r2SCAN gives the Pd-Ga compound PdGa in Pnma a formation energy of -0.56 eV/atom. In experiments on PdGa (P213), the formation enthalpy is -143 kJ/mol (give or take 0.024, by high-temperature direct synthesis calorimetry). HSE06 gives Y3PN4 in R3m a complexity factor of the holes in HSE06 of 3.2, a hole mass in HSE06, in the lightest direction of 1.48 mₑ, a hole mass in HSE06, in the heaviest direction of 4.99 mₑ, a least vertical distance from the holes' band to the next, near its edge, in HSE06 of 2.08 eV, an assured complexity factor of the holes in HSE06 of 3.2 and an assured density-of-states mass of the holes in HSE06 of 6.08 mₑ. r2SCAN+rVV10 predicts that Tl2LaBr5 in Pnma has a net magnetic moment of 0.00 μB/atom. r2SCAN predicts that Mg2NTe in P63/mmc has a density of 4.72 g/cm³, an energy above competing phases of 181 meV/atom, a cohesive energy of 3.36 eV/atom and a states at Fermi level of 0.20 per eV per atom. r2SCAN+rVV10 predicts that a (110) slab of Na2NbSe3 (sodium niobium selenide) in C2/m has a surface energy of 0.44 J/m2. a fit to the RPA's screening (on r2SCAN's bands) predicts that SbBO4 in I41/amd has an inverse range of the screening of 1.52 Å⁻¹. r2SCAN+U, with HSE06's ε∞ gives LiCr(TeO3)2 in P3 a static dielectric constant of 9.3. r2SCAN+rVV10 predicts that Cs3H2I in P-3m1 has a net magnetic moment of 0.00 μB/atom. r2SCAN gives La6YCd in Fm-3m a volume of 34.2 Å³/atom. linear response in r2SCAN gives the Nb-Mo compound Nb2Mo in I4/mmm (spin-orbit: if heavy) an electron-phonon coupling λ of 0.57. r2SCAN+rVV10 predicts that In7Se2S7 in C2/m has a bulk modulus of 55 GPa. r2SCAN gives Be2VN3 in Cmc21 a density of 3.52 g/cm³. r2SCAN predicts that the (112) surface of CsRb2Hf3Ge3TaO16 in Cm has a surface energy of 0.85 J/m2. r2SCAN predicts that Mo4RuAl6B4 in Immm has a net magnetic moment of 0.00 μB/atom. r2SCAN gives Ba2InSb3Te in Cm an energy above competing phases of 128 meV/atom. r2SCAN gives h-magnesium monoxide in P63/mmc (temperature: 300) a lattice thermal conductivity along c at 300 K by the Boltzmann equation in r2SCAN of 128.02 W/(m K). In experiments on MgO (cubic, Fm-3m), the thermal conductivity is 37.7 W/(m K) (311 K). r2SCAN gives Pb2Hf7O16 in R-3 a density of 10.07 g/cm³, an energy above competing phases of 23 meV/atom and a cohesive energy of 7.19 eV/atom. r2SCAN predicts that Re3Ni in P63/mmc has a net magnetic moment of 0.00 μB/atom. r2SCAN+U gives VBO4 in I-4 a computed least direct gap of 3.34 eV. r2SCAN gives half-Heusler ZrNiSn in F-43m a bulk modulus of 132 GPa. HSE06 predicts that Si2Te3 in P1 has a computed band gap of 2.57 eV. In the lab, Si2Te3 (hexagonal, P-31c) shows a band gap of 1.89 eV. r2SCAN+U predicts that Fe8O9 (iron oxide) in P-1 has a free path beyond which half of the heat is carried at 300 K by the Boltzmann equation in r2SCAN+U of 30.2 nm and a share of the heat-carrying phonons' scattering that is by four-phonon collisions in r2SCAN+U at 300 K of 5 %. r2SCAN predicts that La2Be2TiO7 (lanthanum beryllium titanium oxide) in P-421m (temperature: 300) has a lattice thermal conductivity in its best direction at 300 K by the Boltzmann equation in r2SCAN of 4.95 W/(m K), a mean lattice thermal conductivity with one isotope of each element at 300 K by the Boltzmann equation in r2SCAN of 4.94 W/(m K), a share of the heat-carrying phonons' scattering that is by four-phonon collisions at 300 K by the Boltzmann equation in r2SCAN of 5.5 %, a free path beyond which half of the heat is carried at 300 K by the Boltzmann equation in r2SCAN of 70.1 nm, a lattice thermal conductivity along a at 300 K by the Boltzmann equation in r2SCAN of 4.95 W/(m K) and a lattice thermal conductivity along b at 300 K by the Boltzmann equation in r2SCAN of 4.95 W/(m K). AMSET without the carriers' screening of phonons (r2SCAN's bands fitted to HSE06's, with spin-orbit coupling) predicts that AgAuInAlTe4 in I-4 (temperature: 300, bands: hse06, carriers: electrons, doping: 19) has a mobility of electrons at 300 K by AMSET of 745 cm²/(V s), a mobility of electrons at 300 K by AMSET along the second-best axis of 745 cm²/(V s), a share of polar phonons in the pure crystal's scattering of electrons at 300 K of 96 %, a rate at which polar phonons scatter electrons in the pure crystal at 300 K of 21.4 per ps, a mobility with 10¹⁹ electrons per cm³ at 300 K by AMSET of 401 cm²/(V s) and a conductivity with 10¹⁹ electrons per cm³ at 300 K by AMSET of 642 S/cm.